Calculated properties

AlV5Zn2 in I4/mmm, no. 139 by DFT-HSE06 → computed band gap 0.00 eV
CoMg2N4P in I-42m, no. 121 by DFT-PBEsol → computed band gap 0.00 eV
Mo15Ta in Pm-3m, no. 221 by HSE12 → computed band gap 0.00 eV
titanium trisulphide in P2_1/m, no. 11 by GLLB-SC → computed band gap 0.69 eV; vs lab value: band gap 1.07 eV (optical absorption)
vysotskite (PdS) in P42/m, +2.4% uniaxial strain along [100], other dimensions held by r2SCAN0 → computed band gap 1.65 eV; vs lab value: unstrained PdS (P42/m): band gap 1.6 eV
C10H12N2O8S2 in P-1, no. 2, P = 2 GPa by HSE06+D3(BJ) → computed band gap 5.02 eV
Ti5Zn3 in Cmmm, on the lattice of Ti5Al3 by HISS+SOC → computed band gap 0.00 eV
VW3Se7Te in P3m1 by HSE06+D3(BJ) (remark: doubtful) → computed band gap 0.49 eV
C8H8N2O2 in C2/c by PBEsol+D3(BJ) → computed band gap 2.44 eV
Al7P2As3Sb2 in R3m by DFT-HSE06 → computed band gap 1.01 eV
BaFSbTe2 in P2_1/c, no. 14 by GW (G0W0 from r2SCAN) → computed band gap 1.09 eV
vacancy-ordered double perovskite cesium hexabromotellurate(IV), [001] axis strained uniaxially by +1.5% by DFT-HSE06 → computed band gap 2.81 eV; vs lab value: unstrained Cs2TeBr6 (Fm-3m): optical gap 2.2 eV (optical)